DFT results

magnesium niobium oxide (MgNb$_{3}$O$_{8}$) in Cm; optB86b-vdW (remark: doubtful: it includes the strain energy of another functional's geometry); formation energy per atom -2.89 eV per atom
niobium germanide (NbGe$_{2}$) in P3$_{2}$12, Pt$_{\mathrm{Ge}}$ center, 1/18 substitution; GGA-PBEsol; density of states N(E) averaged over approximately E$_{F}$ ± 0.4 eV 0.380 states/eV per atom
ε-FeSi-type NiSi, Be$_{\mathrm{Si}}$ center, 12.5% Be-doped; vdW-DF3-opt2; density of states N(E) averaged over approximately E$_{F}$ ± 0.4 eV 0.287 states/eV per atom
GaAl$_{4}$AsSb$_{4}$ (100) in Imm2, 4.3 Å thick film; HSEsol; ionisation energy 5.66 eV
niobium chromium nitride (Nb$_{4}$CrN$_{5}$) in I4/m, (110) face, 9.7 Å thick film; r²SCAN; theoretical band gap E$_{g}$ 0.00 eV
Ni7PtAl4 in Pm; r²SCAN; volume 11.7 A^3/atom
TiMo$_{3}$S$_{5}$Se$_{3}$ in Cm, neutral V$_{\mathrm{S}}$ center (site 4 of 5), 24 atoms per supercell; OFR2; density of states N(E) averaged over approximately E$_{F}$ ± 0.4 eV 0.367 states/eV per atom
Sr$_{2}$CN$_{2}$F$_{2}$ in P$\bar{3}$m1; HSE06; theoretical maximum gap around the Fermi energy 5.021 eV; theoretical energy gap between occupied and unoccupied states 5.021 eV
RhSbS3, sheet; LDA; ionisation energy 5.08 eV
rutile-type CrO$_{2}$; r²SCAN; volume 9.5 A^3/atom [lab value: volume = 9.50 Å³/atom (diffraction)]
titanium zinc oxide (Ti$_{3}$Zn$_{2}$O) in P4$_{1}$32; MACE-MPA-0 (machine-learned potential); formation energy per atom -1.05 eV per atom
NbMoSSe$_{3}$ in Pmm2, P$_{\mathrm{S}}$ center, 1/4 substitution; LDA; density of states N(E) averaged over approximately E$_{F}$ ± 0.4 eV 0.552 states/eV per atom
Bi3PS3 in P21/m, As substituting for S (site 2 of 3), 1 in 12; r²SCAN; unit-cell parameter a 8.197 Å; b 4.062 Å; lattice constant c 11.66 Å; mean dopant-site bond length (CN = 3) 2.798 Å; relative change in volume per atom -0.381 %
niobium ruthenium germanide (NbRuGe) in P$\bar{6}$m2, (11$\bar{2}$0) face, 10.6 Å thick film; HSE06; theoretical band gap E$_{g}$ 0.00 eV
intermetallic ZrTiCo$_{2}$Ni$_{12}$ in I4/mmm; GGA-PBEsol; density of states N(E) averaged over approximately E$_{F}$ ± 0.4 eV 1.122 states/eV per atom; spin polarization P close to the Fermi level -55.28 %; largest single-site spin moment (m$_{max}$) 1.846 μB; magnetocrystalline anisotropy energy (MAE, easy axis positive) -0.048 meV/atom; magnetocrystalline anisotropy energy density (positive for an easy axis) -0.692 MJ/m³; orbital magnetic moment of the most magnetic element 0.129 μB
ytterbium platinum germanide (YbPtGe) in Pnma, (010) face, 6.5 Å thick film; SCAN+rVV10; density of states N(E) averaged over approximately E$_{F}$ ± 0.2 eV 0.769 states/eV per atom